Simulation summary

| Crystal | Symmetry | Case | Functional | Volume per atom [Å3/atom] | observed |
|---|---|---|---|---|---|
| monoclinic CaLa2TiO6 | P21/c | - | MACE-MPA-0 (machine-learned potential) | 14 | - |
| orthorhombic ordered MoGe0.5Si1.5 | Amm2 | - | LAK | 14 | - |
| tetragonal Cr2Tl | I4/mmm | - | LDA | 14 | - |
| Sn4GeSi3 | R3m | +1% biaxial strain in the (0001) plane | GGA-PBEsol | 28 | - |
| orthorhombic Nb2CN | Pmmm | under uniaxial strain of +2.25% in the [010] direction | MACE-MPA-0 (machine-learned potential) | 11 | - |
| berndtite (SnS2) | P-3m1 | under biaxial strain of -1.2% in the (0001) plane | PBE+D3(BJ) | 22 | - |
| hexagonal Sc2BN3 | P63mc | - | r²SCAN | 12 | - |
| cubic NiSi2 | Fm-3m | under uniaxial strain of -2% in the [111] direction | GGA-PBEsol | 13 | unstrained NiSi2 (Fm-3m): volume = 13.17 Å³/atom (diffraction) |
| cubic Cs2CuInI6 | Fm-3m | under 1 GPa pressure | GGA-PBE | 39 | - |
| cubic MgTe | Fm-3m | - | PBE+D3 | 26 | MgTe (P63mc): volume = 32.42 Å³/atom (diffraction) |
| YInN2 | C2/m | - | SevenNet-0 (machine-learned potential) | 14 | - |
| tetragonal Mg2ZrSnO6 | P4/mmm | - | SevenNet-l3i5 (machine-learned potential) | 14 | - |